First-principles data

Within SCAN+rVV10, C14H10N2 (P21/c) (at 2 GPa) is found to have a volume of 8 Å³/atom. In experiments on C14H10N2 (P21/c) at ambient pressure, the volume is 9.51 Å³/atom (296 K, diffraction).
SBr3 (Cm) was studied in PET-OMAD-S+D3(BJ) (machine-learned potential), where its volume equals 26 Å³/atom.
Within r²SCAN, Pt2In (P6_3/mmc) ((0001) plane strained biaxially by +2%) is found to have a volume of 17 Å³/atom.
Pb3CdS4 (P4/mmm) (ordered, space group P4/mmm) was studied in r²SCAN, where its volume equals 25 Å³/atom.
LaInS2 (R-3m) was studied in PET-MAD-S 1.6 (machine-learned potential), where its volume equals 29 Å³/atom.
Within PBEsol, YGaAl2N4 (C2/m) is found to have a volume of 10 Å³/atom.
CdHg2S3 (Cc) was studied in PBEsol+D3(BJ), where its volume equals 25 Å³/atom.
Ca8Ir (Fm-3m) was studied in SG4, where its volume equals 38 Å³/atom.